DFT results

compound, symmetry, system, functional, remark, result, lab value
potassium gold tin sulfide K2Au2SnS4, P-1, using the r2SCAN-rVV10 relaxed structure, QSGW, -, calculated smallest direct gap 4.12 eV, -
europium boride EuB6, Pm-3m, -, r²SCAN0, -, atomic volume 10 A^3/atom, volume = 10.51 Å³/atom (diffraction)
RhSb3, Im-3, -, RPBE, -, rigidity modulus μ of the isotropic aggregate 49.7 GPa; Young's modulus (isotropic average) 124 GPa; effective isotropic Poisson ratio 0.248; single-crystal elastic constant C11 161 GPa; single-crystal elastic constant C12 42.2 GPa; single-crystal elastic constant C13 42.2 GPa, -
cubic ZnS, -, -, PBE0, "of the electrons alone, at long wavelengths", refractive index 2.26; refractive index anisotropy (Δn) 0.000, "refractive index = 2.36 (cubic, polycrystal, at 600 nm, CVD, hot isostatically pressed, multispectral grade); ZnS (wurtzite, P63mc): size of the birefringence = 0.02"